DFT results

Fe3Si (Fm-3m)
functional: MACE-MPA-0 (machine-learned potential)
atomic volume: 11.2 Å³/atom
experiment: volume = 11.24 Å³/atom (diffraction)